Calculated properties

LiSmTe2 (R-3m) | SevenNet-l3i5 (machine-learned potential) | shear modulus (VRH average) 13.14 GPa | isotropic Young's modulus in the Voigt–Reuss–Hill (VRH) scheme 34.85 GPa | single-crystal elastic constant C11 61.13 GPa | single-crystal elastic constant C12 26.18 GPa | single-crystal elastic constant C13 20.36 GPa | single-crystal elastic constant C33 48.61 GPa
zinc-blende SiGe (F-43m) | vdW-DF-C09 | shear modulus (VRH average) 55.85 GPa | isotropic Young's modulus in the Voigt–Reuss–Hill (VRH) scheme 135.1 GPa | single-crystal elastic constant C11 131.8 GPa | single-crystal elastic constant C12 50.21 GPa | single-crystal elastic constant C44 68.94 GPa | ν_VRH 0.209
monoclinic Cu3Ag3Al2 (P2_1/m), superlattice with a 2 + 2 repeat | EAM (force field) | shear modulus (VRH average) 29.75 GPa | isotropic Young's modulus in the Voigt–Reuss–Hill (VRH) scheme 81.89 GPa | ν_VRH 0.377 | polycrystalline longitudinal sound velocity 4.412 km/s | aggregate shear-wave velocity VS 1.963 km/s | θD from the mean sound velocity 265.8 K
orthorhombic Cr2NiB2 (Immm) | MACE-MPA-0 (machine-learned potential) | shear modulus (VRH average) 169.3 GPa | isotropic Young's modulus in the Voigt–Reuss–Hill (VRH) scheme 421.4 GPa | maximum zone-centre phonon frequency ω_max of the modelled cell 819.9 cm⁻¹ | ν_VRH 0.245 | polycrystalline longitudinal sound velocity 8.454 km/s | aggregate shear-wave velocity VS 4.913 km/s
orthorhombic Sc2NiRuGa2 (Pmma), superlattice with a 1 + 1 repeat | SevenNet-l3i5 (machine-learned potential) | shear modulus (VRH average) 34.88 GPa | isotropic Young's modulus in the Voigt–Reuss–Hill (VRH) scheme 95.31 GPa | ν_VRH 0.366 | polycrystalline longitudinal sound velocity 5.001 km/s | aggregate shear-wave velocity VS 2.297 km/s | θD from the mean sound velocity 303.9 K
tetragonal CuO (P4_2/mmc) | MACE-MPA-0 (machine-learned potential) | shear modulus (VRH average) 26.76 GPa | isotropic Young's modulus in the Voigt–Reuss–Hill (VRH) scheme 75.20 GPa | single-crystal elastic constant C11 175.9 GPa | single-crystal elastic constant C12 72.95 GPa | single-crystal elastic constant C13 110.2 GPa | single-crystal elastic constant C33 321.6 GPa [measured: CuO (C2/c): shear modulus = 47 GPa (polycrystal, measured elastic data extrapolated to full density), Young's modulus = 125 GPa (polycrystal, measured elastic data extrapolated to full density)]
trigonal Y2InGaC2O2 (P3m1), superlattice with a 1 + 1 repeat | MACE-MPA-0 (machine-learned potential) | shear modulus (VRH average) 52.77 GPa | isotropic Young's modulus in the Voigt–Reuss–Hill (VRH) scheme 135.7 GPa | maximum zone-centre phonon frequency ω_max of the modelled cell 459.2 cm⁻¹ | ν_VRH 0.286 | polycrystalline longitudinal sound velocity 5.543 km/s | aggregate shear-wave velocity VS 3.037 km/s
tetragonal MnCoRu4Sb2 (P4/mmm), superlattice with a 1 + 1 repeat | PET-OMat-S (machine-learned potential) | shear modulus (VRH average) 73.11 GPa | isotropic Young's modulus in the Voigt–Reuss–Hill (VRH) scheme 192.7 GPa | single-crystal elastic constant C11 287.0 GPa | single-crystal elastic constant C12 96.61 GPa | single-crystal elastic constant C13 145.5 GPa | single-crystal elastic constant C33 239.7 GPa
rhombohedral Ca2La2Zn2Al (R-3m), superlattice with a 2 + 2 repeat | PET-OMat-S (machine-learned potential) | shear modulus (VRH average) 10.25 GPa | isotropic Young's modulus in the Voigt–Reuss–Hill (VRH) scheme 27.58 GPa | single-crystal elastic constant C11 51.21 GPa | single-crystal elastic constant C12 23.79 GPa | single-crystal elastic constant C13 14.74 GPa | single-crystal elastic constant C33 59.43 GPa
orthorhombic ZrTiSi (Pma2), superlattice with a 2 + 2 repeat | PET-MAD-S 1.6 (machine-learned potential) | shear modulus (VRH average) 48.94 GPa | isotropic Young's modulus in the Voigt–Reuss–Hill (VRH) scheme 128.7 GPa | ν_VRH 0.315 | polycrystalline longitudinal sound velocity 5.912 km/s | aggregate shear-wave velocity VS 3.071 km/s | θD from the mean sound velocity 391.6 K
triclinic Rh2SnSiS2 (P-1), superlattice with a 4 + 4 repeat | MACE-MPA-0 (machine-learned potential) | shear modulus (VRH average) 50.09 GPa | isotropic Young's modulus in the Voigt–Reuss–Hill (VRH) scheme 131.7 GPa | ν_VRH 0.315 | polycrystalline longitudinal sound velocity 5.317 km/s | aggregate shear-wave velocity VS 2.765 km/s | θD from the mean sound velocity 354.1 K
orthorhombic MoWIr2Co4 (Amm2), superlattice with a 1 + 1 repeat | MACE-MPA-0 (machine-learned potential) | shear modulus (VRH average) 145.6 GPa | isotropic Young's modulus in the Voigt–Reuss–Hill (VRH) scheme 373.6 GPa | maximum zone-centre phonon frequency ω_max of the modelled cell 233.8 cm⁻¹ | ν_VRH 0.283 | polycrystalline longitudinal sound velocity 5.731 km/s | aggregate shear-wave velocity VS 3.153 km/s
tetragonal ZnGa2Se2S2 (P-42m), superlattice with a 2 + 2 repeat | PET-OMAD-S (machine-learned potential) | shear modulus (VRH average) 29.05 GPa | isotropic Young's modulus in the Voigt–Reuss–Hill (VRH) scheme 72.95 GPa | single-crystal elastic constant C11 75.67 GPa | single-crystal elastic constant C12 44.74 GPa | single-crystal elastic constant C13 34.19 GPa | single-crystal elastic constant C33 71.60 GPa
Ni2Pd2Si (Cmm2), 2 + 2 superlattice | PET-OMat-S (machine-learned potential) | shear modulus (VRH average) 51.42 GPa | isotropic Young's modulus in the Voigt–Reuss–Hill (VRH) scheme 139.6 GPa | ν_VRH 0.357 | polycrystalline longitudinal sound velocity 5.164 km/s | aggregate shear-wave velocity VS 2.434 km/s | θD from the mean sound velocity 340.8 K
orthorhombic Hf2Ni8AgHg (Pmn2_1), superlattice with a 2 + 2 repeat | PET-OMat-S (machine-learned potential) | shear modulus (VRH average) 81.53 GPa | isotropic Young's modulus in the Voigt–Reuss–Hill (VRH) scheme 211.7 GPa | ν_VRH 0.298 | polycrystalline longitudinal sound velocity 4.904 km/s | aggregate shear-wave velocity VS 2.630 km/s | θD from the mean sound velocity 368.8 K
ZrTiTa2Co2 (Cmmm), 1 + 1 superlattice | MACE-MPA-0 (machine-learned potential) | shear modulus (VRH average) 48.03 GPa | isotropic Young's modulus in the Voigt–Reuss–Hill (VRH) scheme 132.2 GPa | ν_VRH 0.376 | polycrystalline longitudinal sound velocity 4.744 km/s | aggregate shear-wave velocity VS 2.112 km/s | θD from the mean sound velocity 282.1 K